Computed values

| Compound | Space group | System | Functional | Remark | Result | experiment |
|---|---|---|---|---|---|---|
| Zr7Ni6 | R-3m | - | EAM (force field) | - | VRH shear modulus G 31.91 GPa; Hill Young's modulus E_H 88.11 GPa; elastic stiffness coefficient c11 197.6 GPa; elastic stiffness coefficient c12 93.14 GPa; elastic stiffness coefficient c13 78.77 GPa; elastic stiffness coefficient c33 210.9 GPa | - |
| BaAl2O4 | P6322 | +1.2% uniaxial strain along [0001] | MS2 | - | mean atomic volume 14.9 A^3/atom | unstrained BaAl2O4 (P6322): volume 14.88 Å³/atom (diffraction) |
| RhCo6Pd | P-6m2 | - | AM05 | - | net magnetic moment μ 1.40 Bohr magnetons per atom | - |
| TiCo4Cu | F-43m | - | PBEsol | without LO-TO splitting | highest optical phonon frequency at Γ 434 1/cm | - |
| Ta5RuGe2 | P-4m2 | - | MACE-MPA-0 (machine-learned potential) | - | lowest zone-center optical phonon frequency (negative if imaginary) 78.89 1/cm | - |
| FePd5Sb | P4/mmm | uniaxial strain ε = -0.75% along [110] | PBEsol | - | lattice parameter a 3.899 Å; unit cell dimension c 7.353 Å; density 10.54 g cm⁻³; average nearest-neighbor distance 2.670 Å; shortest Sb–X distance (X in the first shell) 2.657 Å; maximum distance from Sb to its first-shell neighbors 2.657 Å | - |
| PdAl2 | Fm-3m | - | PBEsol | - | mean atomic volume 17.1 A^3/atom | - |
| Hf4ZrMn5 | P4/mmm | spins antiparallel between neighbouring (110) planes | PBEsol | doubtful | net magnetic moment μ 0.00 Bohr magnetons per atom | - |